DFT results

ordered Sc0.4Ga0.6N in Imm2
functional: DFT-PBEsol
isotropic aggregate VS: 3.615 km/s
Debye temperature (elastic): 520.5 K

BaCu2Sb2 in P4/nmm
functional: DFT-r2SCAN
heat of formation: -0.55 eV/atom

InSn in Fddd
functional: HISS
mean atomic volume: 26.7 Å3/atom

PdAgO2 in Pmmm, (001) biaxial strain, ε∥ = +2%, ε⊥ = 0
functional: MACE-MPA-0 (machine-learned potential)
lowest q = 0 optical phonon frequency ν_opt (minus sign if imaginary): 98.39 cm⁻¹

CuSc2AsS2 in I-4m2
functional: DFT-PBEsol
mean atomic volume: 22.5 Å3/atom

BaAg2SiSe4 in I-42m, (001) biaxial strain, ε = +1.5%
functional: HISS
mean atomic volume: 26.6 Å3/atom

ordered InP0.4Sb0.6 in I-4m2
functional: PET-MAD-S 1.6 (machine-learned potential)
mean atomic volume: 31.0 Å3/atom

HfSiO4 in I4_1/amd, (110) biaxial strain, ε = -2%
functional: DFT (LDA)
mean atomic volume: 10.3 Å3/atom
lab value: unstrained HfSiO4 (I41/amd): volume = 10.73 Å³/atom (diffraction)

TiIrFeGe in I-4m2
functional: AM05
N(E) within ~0.2 eV of EF: 0.429 states/eV per atom
⟨vF⟩: 4.029 10⁵ m/s

ordered CoSi0.75Ge1.25 in P-43m
functional: LAK
remark: doubtful: it includes the strain energy of another functional's geometry
energy of mixing ΔE_mix (reference states: CoSi2 and CoGe2, both in space group Fm-3m): 45.98 meV per atom

Zn2Sb in P6_3/mmc
functional: DFT (LDA)
mean atomic volume: 19.0 Å3/atom

Cs2PbBr6 in Fm-3m, lattice parameters set to Cs2TiBr6 values
functional: DFT-PBEsol
theoretical E_gap: 0.00 eV

CdInAsS in R3m, uniaxial strain ∥ [0001]: +1.5%
functional: DFT-r2SCAN
mean atomic volume: 27.3 Å3/atom

KGaGeSeS3 in P1
functional: r²SCAN+D3(BJ)-ATM
remark: doubtful: it includes the strain energy of another functional's geometry
heat of formation: -0.86 eV/atom

Al2HfN2 in R-3m
functional: rVV10
elastic stiffness c33: 298.7 GPa
elastic stiffness c44: 85.46 GPa
νH: 0.231

BiTlF6 in R-3, (10-10) biaxial strain, ε = +1.2%
functional: PET-OMat-S (machine-learned potential)
mean atomic volume: 20.3 Å3/atom